First-principles data

compound & symmetry & measured & theory & result \\
\hline
Bi12GeO20 & I23 & a = 10.146 Å (cubic, 298 K) & DFT (PBEsol) & lattice constant a 10.119 Å \\
CsCl-type InPd & - & a = 3.243 Å & HSEsol & lattice constant a 3.234 Å \\
SrBi2Nb2O9 & Cmc21 & a = 25, b = 5.506, c = 5.506 Å (diffraction, on the paper's own axes) & B3LYP & lattice constant a 25.487 Å; length of lattice vector b 5.632 Å; length of lattice vector c 5.702 Å \\
palmierite-type barium orthovanadate & - & a = 5.78, c = 21.34 Å (single crystal, 298 K) & BEEF-vdW & lattice constant a 5.890 Å; length of lattice vector c 21.535 Å \\
monoclinic KYbW & - & - & rVV10 & lattice constant a 10.788 Å; length of lattice vector b 10.376 Å; length of lattice vector c 7.568 Å; unit cell parameter beta 130.90 deg \\
hexagonal close-packed rhenium & - & a = 2.76, c = 4.45 Å & DFT (PBEsol) & lattice constant a 2.750 Å; length of lattice vector c 4.443 Å \\
Co$_{2}$B (dicobalt boride) & I4/mcm, No. 140 & a = 5.016, c = 4.22 Å (CuAl2 type, X-ray powder diffraction) & r2SCAN meta-GGA & lattice constant a 4.920 Å; length of lattice vector c 4.260 Å \\
bct indium metal & - & a = 3.252, c = 4.946 Å (tetragonal, 299 K) & PBE0 & lattice constant a 3.296 Å; length of lattice vector c 4.876 Å \\